DFT results

| Crystal | Space group | Case | Theory | Result | measured |
|---|---|---|---|---|---|
| LaCr2Cu4 | I4/mcm | - | DFT (PBE) | cell length a 7.795 Å; cell length c 7.757 Å | - |
| KBiO2 | R-3m | at 2.5 GPa | DFT (r2SCAN) | cell length a 3.562 Å; cell length c 18.45 Å; ρ 6.883 g cm⁻³; average nearest-neighbor distance ⟨dNN⟩ 2.497 Å; minimum first-shell distance around K 2.735 Å; longest K bond length in the first coordination shell 2.735 Å | - |
| Mg2YB6 | Cmmm | - | DFT (PBEsol) | cell length a 3.149 Å; b 16.16 Å; cell length c 3.653 Å; ρ 3.614 g cm⁻³; average nearest-neighbor distance ⟨dNN⟩ 2.033 Å | - |
| CaCo3Ir4O12 | Im-3 | - | PBE+U | cell length a 7.577 Å | - |
| Mg3In3Si2 | Pm | - | DFT (PBE) | cell length a 6.757 Å; b 4.252 Å; cell length c 6.760 Å; ρ 4.267 g cm⁻³; average nearest-neighbor distance ⟨dNN⟩ 2.780 Å; β angle of the conventional unit cell 108.4 deg | - |
| ordered Ga0.5In0.5P0.5Sb0.5 | Pmm2 | under biaxial strain of +2% in the (001) plane | DFT (PBE) | cell length a 4.338 Å; b 4.402 Å; cell length c 6.010 Å; ρ 4.879 g cm⁻³; average nearest-neighbor distance ⟨dNN⟩ 2.581 Å; minimum first-shell distance around Ga 2.510 Å | - |
| MgNi2P | Pnma | uniaxial strain ∥ [001]: +0.5% | DFT (PBEsol) | cell length a 6.368 Å; b 6.274 Å; cell length c 4.995 Å; ρ 5.746 g cm⁻³; average nearest-neighbor distance ⟨dNN⟩ 2.320 Å; minimum first-shell distance around Ni 2.227 Å | MgNi2P (Pnma): a = 6.477, b = 6.364, c = 5.001 Å (Guinier X-ray powder diffraction, on the paper's own axes) |
| Hf2TiTaSi4 | Pmmm | at 12 GPa | DFT (r2SCAN) | cell length a 3.647 Å; b 4.401 Å; cell length c 7.474 Å; ρ 9.665 g cm⁻³; average nearest-neighbor distance ⟨dNN⟩ 2.585 Å; avg. NN distance at the Ta site (12 neighbors) 2.753 Å | - |